## monoclinic ZnCu2GeSeS3 (Cm)
DFT-r2SCAN results
V/N: 19 Å3/atom

## SrGa3Al4 (P4/mmm)
N12 results
V/N: 19 Å3/atom

## tetragonal Zn2HgCdS4 (I-42m)
r2SCAN+D3(BJ) results
V/N: 22 Å3/atom

## VTi3C2Si2 (Pmm2)
SevenNet-l3i5 (machine-learned potential) results
V/N: 13 Å3/atom

## TiRuAs (P-62m)
MS-PBEl results
V/N: 15 Å3/atom

## orthorhombic Mo (Cccm)
PET-OMat-S (machine-learned potential) results
V/N: 16 Å3/atom
lab value: Mo (Im-3m): volume = 15.59 Å³/atom (diffraction)

## tetragonal Al2VTa (P4/mmm)
DFT-HSE06 results
V/N: 15 Å3/atom

## orthorhombic Ag4Au3 (Immm), uniaxial strain ∥ [010]: +2.4%
DFT-r2SCAN results
V/N: 17 Å3/atom

## orthorhombic Zn2MgSTe2 (Imm2)
PET-MAD-S 1.6 (machine-learned potential) results
V/N: 27 Å3/atom

## monoclinic AuGeAs (C2)
DFT-r2SCAN results
V/N: 22 Å3/atom

## orthorhombic WTa5 (Cmmm)
DFT-r2SCAN results
V/N: 18 Å3/atom

## α-PbO2 (Pbcn), -1% uniaxial strain along [100]
HSE12+SOC results
V/N: 13 Å3/atom
lab value: unstrained PbO2 (Pbcn): volume = 13.49 Å³/atom (diffraction)

## tetragonal Ag5CuPt2 (I4/mmm)
HSE12 results
V/N: 16 Å3/atom

## trigonal RhBaAsO6 (P312)
DFT (LDA) results
remark: doubtful: the cell isn't fully relaxed
V/N: 14 Å3/atom

## orthorhombic SnBaF6 (Cmme)
r2SCAN+D3(BJ) results
V/N: 15 Å3/atom

## cubic Ga2Sc6C (Fm-3m)
PET-OMAD-S (machine-learned potential) results
V/N: 19 Å3/atom

## tetragonal TiPb2SiO6 (P4/mmm)
DFT-r2SCAN results
V/N: 11 Å3/atom

## monoclinic SnMgLi2Se4 (P2/m)
DFT-HSE06 results
V/N: 21 Å3/atom

## triclinic Al2W2S5O3 (P1)
BEEF-vdW results
V/N: 16 Å3/atom

## cubic AlPd2Mg (Fm-3m)
DFT-r2SCAN results
V/N: 15 Å3/atom

## tetragonal Sc3BC3 (P4/mmm)
MS-B86bl results
V/N: 13 Å3/atom

## CsLiCdS2 (I-4m2)
DFT-r2SCAN results
V/N: 26 Å3/atom

## rhombohedral Ir3CoNb2 (R-3m)
DFT-r2SCAN results
remark: doubtful
V/N: 15 Å3/atom

## trigonal Zn3HgCd2S6 (P3m1)
Stillinger-Weber (force field) results
V/N: 22 Å3/atom

## rhombohedral MoNb3O6 (R3)
DFT-r2SCAN results
V/N: 11 Å3/atom

## tetragonal PbB2Se4 (I422)
DFT-PBEsol results
V/N: 22 Å3/atom

## tetragonal AlSr2BaO (P4/mmm)
SOGGA results
V/N: 28 Å3/atom

## orthorhombic AlCuPt2 (Cmmm)
DFT-PBEsol results
V/N: 14 Å3/atom

## rhombohedral HgGeF6 (R-3)
DFT (LDA) results
V/N: 13 Å3/atom

## orthorhombic Ir2SrGe2 (Fmmm)
DFT-PBEsol results
V/N: 19 Å3/atom

## cubic PdPt4La (F-43m)
HISS results
V/N: 18 Å3/atom

## tetragonal CuMgSr (P4/nmm)
DFT-PBEsol results
V/N: 25 Å3/atom